{"formula": "tetragonal CaRu2P2", "sg": "I4/mmm", "xc": "DFT-PBEsol", "mean atomic volume [Å3/atom]": 15.7}
{"formula": "antifluorite Li2S", "case": "at 20 GPa", "xc": "DFT-PBEsol", "mean atomic volume [Å3/atom]": 11.4, "experimental value": "Li2S (Fm-3m) at ambient pressure: volume = 15.62 Å³/atom (diffraction)"}
{"formula": "rock-salt CaTe", "sg": "Fm-3m", "case": "at 8 GPa", "xc": "PET-MAD-S 1.6 (machine-learned potential)", "mean atomic volume [Å3/atom]": 27.9, "experimental value": "CaTe (Fm-3m) at ambient pressure: volume = 31.93 Å³/atom (diffraction)"}
{"formula": "rhombohedral BeZnS2", "sg": "R3m", "xc": "DFT-PBEsol", "mean atomic volume [Å3/atom]": 16.7}
{"formula": "orthorhombic WPt2", "sg": "Immm", "xc": "DFT (LDA)", "mean atomic volume [Å3/atom]": 14.6}
{"formula": "cubic SrF2", "sg": "Fm-3m", "case": "-1.5% biaxial strain in the (110) plane", "xc": "vdW-DF-cx", "mean atomic volume [Å3/atom]": 15.8, "experimental value": "unstrained SrF2 (Fm-3m): volume = 16.26 Å³/atom (diffraction)"}
{"formula": "rhombohedral Y2HfB6", "sg": "R-3m", "xc": "PET-OMAD-S (machine-learned potential)", "mean atomic volume [Å3/atom]": 11.1}
{"formula": "wolframite InTaO4", "sg": "P2/c", "xc": "DFT-PBEsol", "mean atomic volume [Å3/atom]": 12.1, "experimental value": "volume = 11.98 Å³/atom (diffraction)"}
{"formula": "cubic Ag2S", "sg": "Pn-3m", "xc": "optB88-vdW", "mean atomic volume [Å3/atom]": 26.5, "experimental value": "Ag2S (P21/c): volume = 17.97 Å³/atom (diffraction)"}
{"formula": "zinc-blende BP", "case": "+1.5% uniaxial strain along [111]", "xc": "PBE+D3(BJ)", "mean atomic volume [Å3/atom]": 11.6, "experimental value": "unstrained BP (F-43m): volume = 11.77 Å³/atom (diffraction)"}
{"formula": "white tin (Sn)", "case": "at 3 GPa", "xc": "PET-MAD-S 1.6 (machine-learned potential)", "mean atomic volume [Å3/atom]": 26.1, "experimental value": "Sn (I41/amd) at ambient pressure: volume = 27.06 Å³/atom (298 K, diffraction)"}
{"formula": "hexagonal ZrTe", "sg": "P-6m2", "case": "+2.4% uniaxial strain along [0001]", "xc": "DFT-PBE", "mean atomic volume [Å3/atom]": 24.2, "experimental value": "unstrained ZrTe (P-6m2): volume = 23.68 Å³/atom (diffraction)"}
{"formula": "fluorite-type SrCl2", "case": "+3% biaxial strain in the (001) plane", "xc": "DFT (LDA)", "mean atomic volume [Å3/atom]": 27.5, "experimental value": "unstrained SrCl2 (Fm-3m): volume = 28.30 Å³/atom (diffraction)"}
{"formula": "β-cristobalite SiO2", "sg": "I-42d", "case": "+2% uniaxial strain along [001]", "xc": "non-SCC DFTB (tight binding)", "mean atomic volume [Å3/atom]": 14.1, "experimental value": "unstrained SiO2 (P3221): volume = 12.56 Å³/atom (diffraction)"}
{"formula": "rock-salt YS", "sg": "Fm-3m", "case": "+1% uniaxial strain along [110]", "xc": "DFT-r2SCAN", "mean atomic volume [Å3/atom]": 21.2, "experimental value": "unstrained YS (Fm-3m): volume = 20.65 Å³/atom (diffraction)"}
{"formula": "body-centered cubic Na", "case": "at 6 GPa", "xc": "DFT-PBEsol", "mean atomic volume [Å3/atom]": 24.9, "experimental value": "Na (Im-3m) at ambient pressure: volume = 37.71 Å³/atom (5 K, diffraction)"}
{"formula": "cubic Li2AgIn", "sg": "F-43m", "xc": "DFT-PBEsol", "mean atomic volume [Å3/atom]": 16.8, "experimental value": "volume = 17.74 Å³/atom (diffraction)"}
{"formula": "Ru3OsAl8", "sg": "Immm", "xc": "PET-OMAD-S (machine-learned potential)", "mean atomic volume [Å3/atom]": 13.7}
{"formula": "rock-salt AgCl", "case": "at 6 GPa", "xc": "DFT-r2SCAN", "mean atomic volume [Å3/atom]": 19.4, "experimental value": "AgCl (Fm-3m) at ambient pressure: volume = 21.33 Å³/atom (diffraction)"}
{"formula": "rock-salt NaBr", "sg": "Fm-3m", "xc": "PET-OMAD-S (machine-learned potential)", "mean atomic volume [Å3/atom]": 26.1, "experimental value": "volume = 26.65 Å³/atom (305 K, diffraction)"}
{"formula": "wurtzite GaN", "sg": "P63mc", "case": "-2% uniaxial strain along [0001]", "xc": "PBE+rVV10L", "mean atomic volume [Å3/atom]": 11.5, "experimental value": "unstrained GaN (P63mc): volume = 11.52 Å³/atom (diffraction)"}
{"formula": "tetragonal Mg3ZnO4", "sg": "P4/mmm", "case": "-1.6% biaxial strain in the (001) plane", "xc": "PET-MAD-S 1.6 (machine-learned potential)", "mean atomic volume [Å3/atom]": 9.2}
{"formula": "CsCl-type RuSi", "sg": "Pm-3m", "xc": "DFT-r2SCAN", "mean atomic volume [Å3/atom]": 12.4}
{"formula": "rock-salt ZrC", "sg": "Fm-3m", "xc": "DFT-PBE", "mean atomic volume [Å3/atom]": 13.2, "experimental value": "volume = 12.98 Å³/atom (298 K, diffraction)"}
{"formula": "InP", "case": "-1.2% uniaxial strain along [111]", "xc": "DFT-PBEsol", "mean atomic volume [Å3/atom]": 25.3, "experimental value": "unstrained InP (F-43m): volume = 25.41 Å³/atom (diffraction)"}
{"formula": "Nb3Sb", "sg": "Pm-3n", "xc": "MACE-MPA-0 (machine-learned potential)", "mean atomic volume [Å3/atom]": 18.8, "experimental value": "volume = 18.24 Å³/atom (diffraction)"}
{"formula": "zinc-blende BeS", "sg": "F-43m", "xc": "DFT-PBEsol", "mean atomic volume [Å3/atom]": 14.2}
{"formula": "ScAu2Mg", "sg": "Fm-3m", "xc": "DFT-PBEsol", "mean atomic volume [Å3/atom]": 18.0}
{"formula": "tetragonal CaNi2P2", "sg": "I4/mmm", "xc": "DFT-PBEsol", "mean atomic volume [Å3/atom]": 13.8}
{"formula": "hexagonal diamond Si", "sg": "P63/mmc", "xc": "DFT-r2SCAN", "mean atomic volume [Å3/atom]": 20.2, "experimental value": "Si (Fd-3m): volume = 20.02 Å³/atom (298 K, diffraction)"}
{"formula": "hexagonal NaSrP", "sg": "P-62m", "xc": "rev-vdW-DF2", "mean atomic volume [Å3/atom]": 25.2}
{"formula": "rock-salt SrS", "case": "+1% uniaxial strain along [001]", "xc": "LAK", "mean atomic volume [Å3/atom]": 28.2, "experimental value": "unstrained SrS (Fm-3m): volume = 27.26 Å³/atom (diffraction)"}